Computed values

Heusler Co2FeGe | LAK | average volume per atom 12.2 Å³/atom
LiCrGe2O6 (P21/c) | DFT-PBE | average volume per atom 11.2 Å³/atom [experimental value: volume 10.79 Å³/atom (295 K, diffraction)]
cadmium(II) telluride | r2SCAN+D3 | average volume per atom 34.7 Å³/atom [experimental value: volume 34.01 Å³/atom (diffraction)]
cubic dithallium dicadmium sulfate | rVV10 | average volume per atom 14.8 Å³/atom [experimental value: volume 14.69 Å³/atom (diffraction)]
orthoferrite SmFeO3 (Pnma) | RPBE | average volume per atom 12.2 Å³/atom [experimental value: volume 11.64 Å³/atom (296 K, diffraction)]
sodium antimonide NaSb (P2_1/c) | rVV10 | average volume per atom 30.2 Å³/atom [experimental value: volume 29.80 Å³/atom (diffraction)]
iron germanide Fe2Ge3 (P-4c2) | revTPSS | average volume per atom 13.2 Å³/atom
half-Heusler ErPdSb | RPBE | average volume per atom 24.2 Å³/atom